Computed values

MoRhCo6 [P4/mmm] | PBEsol+SOC | magnetic moment: 0.7 Bohr magnetons per atom
MgPdAu6 [I4/mmm] | PET-OMat-S (machine-learned potential) | atomic volume: 17 Å³/atom
TiAuGa [P-6m2] | PET-MAD-S 1.6 (machine-learned potential) (remark: doubtful: it relaxed to a cell whose proportions differ from the given one's by over 8%) | bulk modulus K: 129 GPa
Na3NiO2 [P42/mnm], spins alternating (001) planes | HSE06 hybrid DFT | magnetic moment: 0.0 Bohr magnetons per atom
Pt5Cu [P-62m], under +3.6% shear between [0001] and [1-100] | DFT (PBEsol) | density of states within about 0.2 eV of the Fermi energy: 1.589 states/eV per atom | energy difference ΔE with respect to the unstrained lattice: 2.635 meV/atom | shear component of the stress tensor: 1.575 GPa
Au4Ge [I-42m] | r2SCAN meta-GGA | density of states within about 0.2 eV of the Fermi energy: 0.112 states/eV per atom
MgCoPb [P4/nmm] | HSE06 hybrid DFT | E_f: 0.2 eV/atom
Kr [Im-3m] | MACE-MPA-0+D3(BJ) (machine-learned potential) | energy relative to fcc: -2.31 meV/atom
tetragonal SrZrO3, P = 3 GPa | DD-r2SCANH | computed energy band gap: 6.1 eV
Zn2SSe [Cm], 61% unlike-species pairs, Cm ordering | AM05 (remark: doubtful: it includes the strain energy of another functional's geometry) | E_f: -0.7 eV/atom
PuCo2Si2 [Fmmm], +1.5% axial strain in the [100] direction | PBEsol+SOC | density of states within about 0.4 eV of the Fermi energy: 1.517 states/eV per atom | maximum local spin moment: 4.395 μ_B | maximum magnitude of the site-projected orbital moment: 2.425 μ_B
CoCu5 [C2/m], constrained to the CoNi5 lattice | MS2 | computed energy band gap: 0.0 eV
Cd3Zn3TeS3Se2 [Cm] | evGW0@r2SCAN | computed energy band gap: 1.9 eV
HfZr2TiTe8 [P2/m], P = 4 GPa | TM | density of states within about 0.4 eV of the Fermi energy: 0.361 states/eV per atom
CaMnRhP2 [I-4m2] | r2SCAN meta-GGA | density of states within about 0.2 eV of the Fermi energy: 0.369 states/eV per atom
Bi2Ta2O7 [Fd-3m] | TPSS | density of states within about 0.4 eV of the Fermi energy: 0.527 states/eV per atom
Na4CuBr5 [R3m] | PET-MAD-S 1.6 (machine-learned potential) (remark: without LO-TO splitting) | top zone-centre optical mode: 232 cm^-1
Hf2CAs [P6_3/mmc], (0001)-plane biaxial strain: -1% | HISS | computed energy band gap: 0.0 eV
SiSn [P6_3mc], (0001)-plane biaxial strain: +2% | r2SCAN meta-GGA | frequency of the lowest Γ-point optical mode (negative values denote imaginary frequencies): 51.63 cm^-1
NiCu2 [C2/m], P = 16 GPa | r2SCAN meta-GGA | density of states within about 0.2 eV of the Fermi energy: 0.617 states/eV per atom
Y6C2N [C2/m] | DFT (PBEsol) | atomic volume: 22 Å³/atom
HfTi3Ge4 [Pmmm], under +3.38% shear between [100] and [010] | LAK | density of states within about 0.2 eV of the Fermi energy: 0.437 states/eV per atom
double perovskite Ba2CaReO6 [I4/m] | r2SCAN meta-GGA | atomic volume: 15 Å³/atom; vs measured: volume 14.56 Å³/atom (diffraction)
Sr3TiFe2O9 [P4/mmm], +1.6% axial strain in the [110] direction | DFT (PBEsol) | magnetic moment: 0.4 Bohr magnetons per atom